DFT results

TASK run on Ga2BPAs2 in Imm2, +3% biaxial strain in the (001) plane, other dimensions held finished: hole mass (harmonic mean over directions) = 0.184 m_e
DFT-r2SCAN run on TaWS5 in C2/c, at 4.5 GPa finished: volume = 20.5 Å³ per atom
r²SCAN-L run on CeCoGeH in P4/nmm, -1.6% biaxial strain in the (110) plane finished: calculated band gap = 0.00 eV
MS-PBEl run on IrCuAl in Imma finished: density of states within about 0.2 eV of the Fermi level = 0.538 states/eV per atom
DFT-PBEsol run on USi2 in P6/mmm (remark: doubtful: the cell's symmetry or starting geometry may have kept it from a lower structure) finished: formation energy = -0.25 eV per atom; vs measured: USi2 (phase not stated): formation enthalpy = -31 kcal/mol, or -0.448 eV/atom (298 K)
PBEsol+DMFT run on Ba6Mn2N6O in R-3 finished: calculated band gap = 0.00 eV
DFT-r2SCAN run on MgCu2WN4 in I-42m, +3% uniaxial strain along [100], other dimensions held finished: density of states within about 0.2 eV of the Fermi level = 0.675 states/eV per atom, energy relative to the unstrained cell = 6.159 meV/atom, uniaxial stress, positive in tension = 5.742 GPa
r²SCAN+SOC run on Hf4TiMo in Amm2 finished: calculated band gap = 0.00 eV
DFT-r2SCAN run on BaBiBS4 in C2/m finished: volume = 25.5 Å³ per atom; vs measured: volume = 24.76 Å³/atom (293 K, diffraction)
HSE06+D3(BJ) run on Sn3S2Te4 in P3m1, on the lattice of Zr3S2Te4 finished: calculated band gap = 0.00 eV
SevenNet-l3i5 (machine-learned potential) run on Rb2CaCl2Br2 in I4/mmm finished: shear modulus (Hill average) = 7.95 GPa, Young's modulus (Hill average) = 20.64 GPa, elastic constant C11 = 37.03 GPa, elastic constant C12 = 8.55 GPa, elastic constant C13 = 8.35 GPa, elastic constant C33 = 29.54 GPa
DFT-PBEsol run on Mg7Se6Te in R3m finished: electron effective mass = 0.18 electron masses
DFT-r2SCAN run on PbCd2Se2Te in P3m1 (remark: doubtful) finished: mean distance to the nearest neighbour = 2.929 Å, lattice constant c = 10.39 Å
DFT-PBEsol run on CrRh6Ag in P4/mmm finished: transverse speed of sound in a polycrystal = 3.359 km/s, elastic Debye temperature = 466.9 K
evGW0@r²SCAN run on LaScAl2O6 in P-3m1 finished: onset of strong absorption (10 per μm) = 6.628 eV, reflectance at 589 nm = 8.881 %, refractive index at 589 nm = 1.849, extinction coefficient at 589 nm = 0.000, refractive index at 193 nm = 2.285, extinction coefficient at 193 nm = 0.039
optB86b-vdW run on Ba2MnO3 in P-3m1, at 16 GPa finished: magnetic moment = 0.83 μB per atom
MACE-MPA-0 (machine-learned potential) run on Zr3Ta4C7 in R3m, -4.5% biaxial strain in the (0001) plane finished: volume = 11.2 Å³ per atom
DFT-r2SCAN run on Sc2S3 in Fddd finished: lattice constant a = 7.421 Å, lattice constant b = 10.43 Å, lattice constant c = 22.14 Å, density = 2.886 g/cm³, mean distance to the nearest neighbour = 2.564 Å; vs measured: density = 2.91 g/cm³
DFT-r2SCAN run on Mo2Co5Rh in Amm2, +3% biaxial strain in the (010) plane finished: density of states within about 0.2 eV of the Fermi level = 0.623 states/eV per atom, spin polarisation near the Fermi level = 13.67 %, largest spin moment on one atom = 1.112 μB
DFT (LDA) run on CuInI4 in C2/m, at 4 GPa finished: volume = 28.2 Å³ per atom
DFT-HSE06 run on Au2HgSnSSe3 in Cm finished: calculated smallest direct gap = 0.236 eV
rVV10 run on Hf4Se5S3 in Pm, Pm order with 54% unlike pairs finished: volume = 25.0 Å³ per atom
PET-OMat-S (machine-learned potential) run on LaScP2 in R-3m finished: volume = 23.0 Å³ per atom
DFT (LDA) run on C6Cl2N2S4 in P2_1/c finished: hole mass (harmonic mean over directions) = 3.464 m_e
rVV10 run on XeC2O4F2 in C2/m, -4.5% biaxial strain in the (100) plane, other dimensions held (remark: doubtful) finished: hole mass (harmonic mean over directions) = 3.201 m_e
QSGW run on 2H delafossite CuAlO2, +2.4% uniaxial strain along [11-20] finished: calculated band gap = 4.39 eV
optB86b-vdW run on PuSe2 in P4/nmm, +0.5% biaxial strain in the (001) plane finished: density of states within about 0.2 eV of the Fermi level = 1.978 states/eV per atom, spin polarisation near the Fermi level = 92.24 %, largest spin moment on one atom = 5.015 μB
SCAN0 run on Ba2AlBiO6 in Fm-3m finished: calculated band gap = 2.37 eV
PET-OMat-S (machine-learned potential) run on FeGa2 in Fddd finished: lowest optical phonon at the zone centre (negative if imaginary) = 61.40 cm⁻¹
DFT-PBEsol run on Sr2Au10AlGa in P-4m2, -2% uniaxial strain along [001] finished: volume = 19.0 Å³ per atom
DFT-r2SCAN run on Rb2SrSn2Se4 in C2/m, on the lattice of Rb2SrSn2S4 finished: calculated smallest direct gap = 0.957 eV
DFT-HSE06 run on β-FeSi2, -1.5% biaxial strain in the (100) plane finished: calculated smallest direct gap = 1.768 eV, energy relative to the unstrained cell = 8.966 meV/atom, mean in-plane stress, positive in tension = -8.144 GPa; vs measured: unstrained FeSi2 (β, Cmce): smallest direct gap = 0.87 eV (298 K, optical measurements)